DFT results

DFT (r2SCAN) gives TaNbN2 [Pmc21] a density of states within about 0.2 eV of the Fermi level of 0.275 states/eV per atom.

DFT (PBE) gives AsBiCaMn [I4/mmm] (+3% biaxial strain in the (001) plane) a calculated band gap of 0.00 eV.

DFT (LDA) gives HfMoN2 [P-3m1] (+1% biaxial strain in the (0001) plane) a lattice constant a of 2.937 Å, a lattice constant c of 5.700 Å, a density of 11.79 g/cm³, a mean distance to the nearest neighbour of 2.203 Å, a shortest distance from Hf to its first shell of neighbours of 2.239 Å and a longest distance from Hf to its first shell of neighbours of 2.239 Å.

When CuCrS2 (R3m) is measured, the band gap is 0.83 eV (nanostructure, UV-vis-NIR absorption). DFT (PBEsol) gives copper chromium disulfide [R3m] (-1% biaxial strain in the (0001) plane) (remark: doubtful: the gap is so narrow that the bands may be crossed or inverted) a calculated band gap of 0.06 eV.

DFT (PBEsol) gives Fe2GeS2Se [Pc] (-0.8% uniaxial strain along [001]) an energy relative to the unstrained cell of 0.860 meV/atom and a uniaxial stress, positive in tension of -2.446 GPa.

rev-vdW-DF2 predicts that PtTe4V [P2/m] (at 4 GPa) has a density of states within about 0.2 eV of the Fermi level of 0.562 states/eV per atom, a spin polarisation near the Fermi level of 41.44 % and a largest spin moment on one atom of 1.495 μB.

Measurements on unstrained V2O3 (corundum, R-3c) find a = 4.955 Å and a density of 4.87 g/cm³ (given as specific gravity). DFT (PBE) gives corundum-type vanadium sesquioxide [R-3c] (+1.5% uniaxial strain along [0001]) a lattice constant a of 4.938 Å, a lattice constant c of 14.55 Å, a density of 4.862 g/cm³, a mean distance to the nearest neighbour of 1.979 Å, a shortest distance from O to its first shell of neighbours of 1.979 Å and a longest distance from O to its first shell of neighbours of 2.093 Å.

GFN1-xTB (tight binding) gives Ga4N3P [P3m1] a volume of 15.6 Å³ per atom.

DFT (r2SCAN) predicts that C3Mo2SiZr2 [P63mc] has a volume of 12.9 Å³ per atom.

DFT (PBE) gives Pb4Zn2SeTe5 [Pm] a formation energy of -0.36 eV per atom.

SCAN predicts that HfS4Sn [C2/c] (remark: doubtful: it includes the strain energy of another functional's geometry) has an energy relative to the I-4m2 order of -18.00 meV/atom.

In experiments on CdH2O2 (P-3m1), the highest zone-centre phonon is 3607 cm⁻¹ (powder, infrared absorption). DFT (LDA) predicts that hexagonal CdH2O2 (remark: without LO-TO splitting) has a highest zone-center phonon frequency of 3544 cm⁻¹.

LAK predicts that CInMgTa [P-6m2] (remark: doubtful: it includes the strain energy of another functional's geometry) has a formation energy of -0.13 eV per atom.

DFT (PBE) predicts that GeIn2O7Si [Cm] has a calculated band gap of 2.56 eV.

HSE06@PBE predicts that AlB2N3 [Cm] (+1.2% biaxial strain in the (001) plane) has a calculated band gap of 4.34 eV.

DFT (LDA) gives IIn2N [P-6m2] a formation energy of 0.02 eV per atom.